Simulation summary

When delafossite AlCuO2 (#166) is calculated with rVV10+U, the average volume per atom is 10.3 A^3/atom. When it is measured, the volume is 10.04 Å³/atom (diffraction).
We ran r2SCAN+rVV10 on GeSi3C3Sn (P3m1) and found that its average volume per atom is 14.0 A^3/atom.
We ran PBE+D3(BJ) on Sb2Te3 (#62) and found that its average volume per atom is 31.6 A^3/atom. In experiments on Sb2Te3 (R-3m), the volume is 31.24 Å³/atom (diffraction).
We ran r2SCAN on Rb6ClBr5 (C2/m) (+1% biaxial strain in the (100) plane) and found that its average volume per atom is 34.9 A^3/atom.
We ran PBEsol on MoNi (#123) and found that its average volume per atom is 12.7 A^3/atom.
We ran SevenNet-0 (machine-learned potential) on ClCsKNO8 (#119) and found that its average volume per atom is 17.0 A^3/atom.
We ran rev-vdW-DF2 on Se8TaW3 (#44) and found that its average volume per atom is 20.9 A^3/atom.
We ran PBEsol on CuW3 (#225) and found that its average volume per atom is 14.8 A^3/atom.
We ran PW91 on Ba2TiSnO6 (P4/mmm) (+3% biaxial strain in the (110) plane) and found that its average volume per atom is 14.5 A^3/atom.
When PTa (#187) (pressure: 2.5 GPa) is calculated with PBE, the average volume per atom is 15.8 A^3/atom.
We ran SevenNet-l3i5 (machine-learned potential) on cubic La2O3 (Ia-3) and found that its average volume per atom is 18.5 A^3/atom. Experimentally, it has a volume of 18.62 Å³/atom (diffraction).
When K2NiF4-type O4RuSr2 ((001) biaxial strain, ε = -1.6%) is calculated with MACE-MPA-0 (machine-learned potential), the average volume per atom is 13.8 A^3/atom. When unstrained O4RuSr2 (I4/mmm) is measured, the volume is 13.60 Å³/atom (diffraction).
When MgSiAs2 (R-3m) is calculated with PET-MAD-S 1.6 (machine-learned potential), the average volume per atom is 18.8 A^3/atom.
When PbFe2SnO6 (P4/mmm) is calculated with PET-OMat-S (machine-learned potential), the average volume per atom is 11.9 A^3/atom.
We ran PET-MAD-S 1.6 (machine-learned potential) on CuHgMg (#74) and found that its average volume per atom is 17.7 A^3/atom.
We ran PBE+D3(BJ) on Sb4Se3Te3 (#31) ((010) biaxial strain, ε = -1%) and found that its average volume per atom is 28.6 A^3/atom.
When Cd2SeTe (Cm) is calculated with bond-order (force field), the average volume per atom is 30.6 A^3/atom.
We ran PBE on La2Co3 (Cmce) (-1% biaxial strain in the (001) plane) and found that its average volume per atom is 19.1 A^3/atom. Experimentally, unstrained La2Co3 (Cmce) has a volume of 19.59 Å³/atom (diffraction).
We ran PBE on Fe3Ga8Y3 (#71) and found that its average volume per atom is 17.5 A^3/atom.
When ZnTe (F-43m) (+1.6% biaxial strain in the (001) plane) is calculated with PBEsol, the average volume per atom is 28.3 A^3/atom. Experiment gives unstrained ZnTe (F-43m) a volume of 28.22 Å³/atom (diffraction).
We ran PBE on wolframite-type MgO4W and found that its average volume per atom is 11.3 A^3/atom. Experiment gives it a volume of 11.00 Å³/atom (diffraction).
We ran optB88-vdW on CoFeNiPt (#47) and found that its average volume per atom is 12.4 A^3/atom.
When Ca4CI4 (I4/mmm) is calculated with PBEsol, the average volume per atom is 28.4 A^3/atom.
When SrCaTa2O6 (I-42m) (+3% biaxial strain in the (110) plane) is calculated with r2SCAN, the average volume per atom is 13.3 A^3/atom.